DFT results

HSEsol gives Cu2Pt [P-3m1] a calculated band gap of 0.00 eV.
mBEEF gives 3R-silver indium oxide ([11-20], [0001] shear strain component = +2.4%) a calculated band gap of 0.67 eV. In experiments on AgInO2 (R-3m), the optical gap is 2.1 eV (from a Tauc plot, at an unstated temperature, by diffuse reflectance, on a powder).
OFR2 gives CuPtRhTi [#47] (under 6 GPa pressure) a density of states within about 0.2 eV of the Fermi level of 0.199 states/eV per atom and a mean Fermi velocity of 4.167 10⁵ m/s.
GGA-PBEsol gives a sheet of CrOCl (+0.5% uniaxial strain in its plane, at right angles to a shortest lattice vector) a largest spin moment on one atom of 2.397 μB, an energy relative to the unstrained cell of 0.267 meV/atom and a uniaxial stress, positive in tension of 0.925 N/m.